{"compound": "AlZr4N2", "space_group": "Cmcm", "system": "neutral Zr vacancy (3-fold site), calculated in a cell of 28 atoms", "method": "DFT-r2SCAN", "average outward relaxation of the first-neighbor shell around the defect [angstrom]": 0.111, "maximum host-atom displacement [angstrom]": 0.326}
{"compound": "orthorhombic antiperovskite Ba3SiO", "method": "PET-OMat-S (machine-learned potential)", "average volume per atom [Å³/atom]": 31.8}
{"compound": "BiAg2NaBr6", "space_group": "R3", "system": "substitutional Pt on the Na site, substituted fraction x = 1/4", "method": "DFT (LDA)", "remark": "doubtful: it includes the strain energy of another functional's geometry", "substitution energy E_sub [eV]": 4.48}
{"compound": "ZnCuPt2(11-20) slab", "space_group": "R-3m", "system": "8.3 Å slab", "method": "DFT-r2SCAN", "E_vac − EF [eV]": 4.79}
{"compound": "MgHfPt2Bi2", "space_group": "Fdd2", "system": "neutral Pt-on-Mg antisite, 24-atom cell, from the pure elements", "method": "optPBE-vdW", "remark": "doubtful: it includes the strain energy of another functional's geometry", "formation enthalpy [eV]": 2.20}
{"compound": "Pb3Mg4Ba4Ge", "space_group": "I4mm", "method": "rSCAN", "remark": "doubtful: it includes the strain energy of another functional's geometry", "formation enthalpy [eV/atom]": -0.63}
{"compound": "strontium aluminum niobate (Sr2AlNbO6)", "space_group": "Fm-3m", "system": "substitutional Na on the Al site, substituted fraction x = 1/4", "method": "DFT-r2SCAN", "net magnetic moment of the simulation cell (spin only) [μB]": 2, "maximum atom-resolved spin moment [μB]": 0.451}
{"compound": "RhIr2", "space_group": "I4/mmm", "method": "MS0", "density of electronic states g(E) within roughly 0.2 eV on either side of the Fermi level [states/eV per atom]": 0.938, "average band velocity magnitude at EF [10⁵ m/s]": 6.321}
{"compound": "IrMgRbCl6", "space_group": "P312", "system": "neutral interstitial H, calculated in a cell of 27 atoms", "method": "DFT-HSE06", "theoretical largest spacing between adjacent energy levels near the Fermi level [eV]": 1.821, "theoretical E_LUMO − E_HOMO [eV]": 1.599, "net magnetic moment of the simulation cell (spin only) [μB]": 1, "maximum atom-resolved spin moment [μB]": 0.669}
{"compound": "Ni6RhFe", "space_group": "P-6m2", "system": "neutral Ni vacancy (site 1 of 2), calculated in a cell of 24 atoms", "method": "DFT-HSE06", "density of electronic states g(E) within roughly 0.4 eV on either side of the Fermi level [states/eV per atom]": 0.306, "DOS spin polarization near EF [%]": -30.99, "net magnetic moment of the simulation cell (spin only) [μB]": 27.59, "maximum atom-resolved spin moment [μB]": 3.469}
{"compound": "Sc4SeS3", "space_group": "Cmmm", "method": "DFT-r2SCAN", "unit cell dimension a [angstrom]": 7.483, "lattice parameter b [angstrom]": 10.55, "c lattice constant [angstrom]": 3.722}
{"compound": "Hf3TiBi2P2", "space_group": "P3m1", "system": "Sb substituting for Bi (next to 6 Hf), 1 in 8", "method": "PET-OMAD-S (machine-learned potential)", "substitution energy E_sub [eV]": -0.68}
{"compound": "GaSr4Si3", "space_group": "Pmm2", "system": "substitutional Al on the Ga site, substituted fraction x = 1/4", "method": "DFT-r2SCAN", "remark": "doubtful: the average over energy may be far from the value at the Fermi level itself, and can even change the other way", "density of electronic states g(E) within roughly 0.4 eV on either side of the Fermi level [states/eV per atom]": 0.328}
{"compound": "Ag2SnSeTe2", "space_group": "Cmc21", "method": "N12", "remark": "doubtful: it includes the strain energy of another functional's geometry", "formation enthalpy [eV/atom]": -0.12}
{"compound": "ScY3La12", "space_group": "P4/mmm", "system": "neutral antisite Sc on the Y sublattice (site 1 of 2), calculated in a cell of 32 atoms", "method": "DFT-r2SCAN", "average outward relaxation of the first-neighbor shell around the defect [angstrom]": -0.042, "maximum host-atom displacement [angstrom]": 0.063}
{"compound": "Rh3Cr2", "space_group": "I4/mmm", "method": "HISS", "density of electronic states g(E) within roughly 0.2 eV on either side of the Fermi level [states/eV per atom]": 0.576}
{"compound": "W3V2C2N3", "space_group": "P3m1", "system": "substitutional Mo on the W site (site 3 of 3), substituted fraction x = 1/12", "method": "r²SCAN+SOC", "remark": "doubtful: it includes the strain energy of another functional's geometry", "substitution energy E_sub [eV]": -0.26}
{"compound": "Ta2PtTe2Se4", "space_group": "C2/m", "method": "DFT-HSE06", "theoretical Eg [eV]": 0.00}
{"compound": "SnInNi3S2", "space_group": "R-3m", "method": "SCAN", "density of electronic states g(E) within roughly 0.4 eV on either side of the Fermi level [states/eV per atom]": 0.435}
{"compound": "InPd6La", "space_group": "P4/mmm", "system": "neutral Pd vacancy (next to 2 In, 2 La and 8 Pd), calculated in a cell of 32 atoms", "method": "DFT-r2SCAN", "average outward relaxation of the first-neighbor shell around the defect [angstrom]": -0.024, "maximum host-atom displacement [angstrom]": 0.119}
{"compound": "1T-tantalum carbosulfide", "space_group": "P-3m1", "system": "2D sheet, 1-layer slab", "method": "rVV10", "density of electronic states g(E) within roughly 0.2 eV on either side of the Fermi level [states/eV per atom]": 0.293}
{"compound": "Cu5Pt5Y2", "space_group": "Pmmm", "system": "neutral antisite Pt on the Cu sublattice (next to 3 Cu and 5 Pt), 24-atom cell, chemical potentials of the pure elements", "method": "SevenNet-0 (machine-learned potential)", "formation enthalpy [eV]": -0.34}
{"compound": "NaAuI4O12", "space_group": "P1", "system": "Si substituting for I (site 2 of 4), 1 in 8", "method": "DFT-r2SCAN", "theoretical E_LUMO − E_HOMO [eV]": 0.618}
{"compound": "ScTiIr", "space_group": "P31m", "method": "DFT-HSE06", "density of electronic states g(E) within roughly 0.4 eV on either side of the Fermi level [states/eV per atom]": 0.744}
{"compound": "V5CsSe8", "space_group": "C2/m", "method": "DFT-PBEsol", "remark": "doubtful", "density of electronic states g(E) within roughly 0.4 eV on either side of the Fermi level [states/eV per atom]": 0.627, "DOS spin polarization near EF [%]": 35.11, "maximum atom-resolved spin moment [μB]": 1.680}
{"compound": "NiRb2Cl5(100) slab", "space_group": "I4mm", "system": "17.6 Å slab", "method": "DFT-HSE06", "IP [eV]": 7.57}
{"compound": "YPd9In2", "space_group": "P4/mmm", "system": "neutral N interstitial, 24-atom cell, from the pure elements", "method": "SevenNet-l3i5 (machine-learned potential)", "formation enthalpy [eV]": 1.45}
{"compound": "Pd4Pt4Si3Ge", "space_group": "I4mm", "method": "SOGGA", "average volume per atom [Å³/atom]": 14.8}
{"compound": "Ir3Co4", "space_group": "R3m", "system": "(11-20) surface, 3.9 Å film", "method": "DFT-r2SCAN", "density of electronic states g(E) within roughly 0.2 eV on either side of the Fermi level [states/eV per atom]": 1.014, "DOS spin polarization near EF [%]": -41.29, "maximum atom-resolved spin moment [μB]": 2.162}
{"compound": "Lu2SiO5", "space_group": "P21/c", "system": "Nb substituting for Lu (site 2 of 2), 1 in 8", "method": "mBEEF", "theoretical largest spacing between adjacent energy levels near the Fermi level [eV]": 2.819, "theoretical E_LUMO − E_HOMO [eV]": 1.862, "expt.": "undoped Lu2SiO5 (C2/c): optical gap 6.6 eV (8 K)"}
{"compound": "AgRbCsP", "space_group": "Ama2", "method": "DFT-PBEsol", "average volume per atom [Å³/atom]": 31.9}
{"compound": "PdBaP", "space_group": "P-6m2", "system": "neutral P vacancy, calculated in a cell of 24 atoms", "method": "DFT-PBEsol", "remark": "doubtful", "density of electronic states g(E) within roughly 0.4 eV on either side of the Fermi level [states/eV per atom]": 0.442}